Calculated properties

* LaTaO4 (P-4m2): SevenNet-0 (machine-learned potential) volume 12.5 Å³/atom; vs measured: LaTaO4 (Cmc21): volume 13.61 Å³/atom (diffraction)
* VSi (Fm-3m): r²SCAN volume 14.4 Å³/atom
* YGe2InTe5 (P3m1), -2% biaxial strain in the (0001) plane: optB88-vdW volume 30.2 Å³/atom
* CuMo (P4/mmm): r²SCAN volume 13.6 Å³/atom
* Co2RhNiP2 (P-62m), +1% uniaxial strain along [0001]: MACE-MPA-0 (machine-learned potential) volume 11.7 Å³/atom
* Co2SrAs2 (I4/mmm): GGA-PBE volume 18.6 Å³/atom
* WMoGe2Si2 (P4mm), -0.5% uniaxial strain along [110]: GGA-PBE volume 14.5 Å³/atom
* ScLuSi2O7 (C2), -1.5% biaxial strain in the (001) plane: GGA-PBEsol volume 11.7 Å³/atom
* Cu3TaTi2 (P3m1): DFT-LDA volume 13.8 Å³/atom
* B2Te5 (I4/m): r2SCAN+D4 volume 26.6 Å³/atom
* Co3Fe (Pmmm): GGA-PBEsol volume 10.6 Å³/atom
* Ni (Im-3m): GGA-PBEsol volume 10.5 Å³/atom; vs measured: Ni (Fm-3m): volume 10.94 Å³/atom (diffraction)
* CoRb2CsF5 (P4/mbm): PBE+U volume 21.4 Å³/atom
* Li2AgSb (Cmcm), +2.4% biaxial strain in the (001) plane: PET-MAD-S 1.6 (machine-learned potential) volume 21.4 Å³/atom; vs measured: unstrained Li2AgSb (F-43m): volume 17.83 Å³/atom (diffraction)
* Zn2MgO3 (Cmc21), Cmc21 order with 56% unlike pairs: MACE-MPA-0 (machine-learned potential) volume 12.3 Å³/atom
* zinc-blende GaP (F-43m): optB88-vdW volume 21.1 Å³/atom; vs measured: volume 20.24 Å³/atom (diffraction)
* Sn2PbBaO6 (P4/mmm): r²SCAN volume 13.9 Å³/atom
* SnCl4 (P2/c): PBE+D3(BJ) volume 27.2 Å³/atom
* half-Heusler PtTiGe: PET-OMat-S (machine-learned potential) volume 17.9 Å³/atom
* ZnCdMg2Se4 (C2/m): GGA-PBEsol volume 20.4 Å³/atom
* CaSi2 (P4132): GGA-PBEsol volume 21.0 Å³/atom; vs measured: CaSi2 (P-3m1): volume 22.25 Å³/atom (diffraction)
* Ga2CS (R-3m): PET-MAD-S 1.6 (machine-learned potential) volume 13.1 Å³/atom
* NbTaLu2O8 (P2), +2.4% biaxial strain in the (010) plane: MACE-MPA-0 (machine-learned potential) volume 12.3 Å³/atom
* MoSeTe (R3m): PBE+D3(BJ) volume 21.8 Å³/atom
* pyrochlore Ti2Lu2O7: r2SCAN+rVV10 volume 11.3 Å³/atom
* tetragonal BaTiO3 (P4mm), at 5 GPa: PET-OMat-S (machine-learned potential) volume 12.9 Å³/atom; vs measured: BaTiO3 (P4mm) at ambient pressure: volume 12.86 Å³/atom (diffraction)
* monoclinic ZrO2 (P21/c): PET-OMAD-S (machine-learned potential) volume 11.6 Å³/atom; vs measured: volume 11.72 Å³/atom (diffraction)
* beta-GaAlO3 (C2/m): GGA-PBE volume 10.2 Å³/atom
* Nb2CSi (R-3m), at 15 GPa: PET-MAD-S 1.6 (machine-learned potential) volume 13.2 Å³/atom
* Fe3Ni2 (P4/mmm), +2% biaxial strain in the (001) plane: GGA-PBEsol volume 11.0 Å³/atom
* ScGaAl2Sb4 (P4/mmm): SevenNet-0 (machine-learned potential) volume 24.6 Å³/atom
* Sn3MoS7Te (R3m): SevenNet-0 (machine-learned potential) volume 24.9 Å³/atom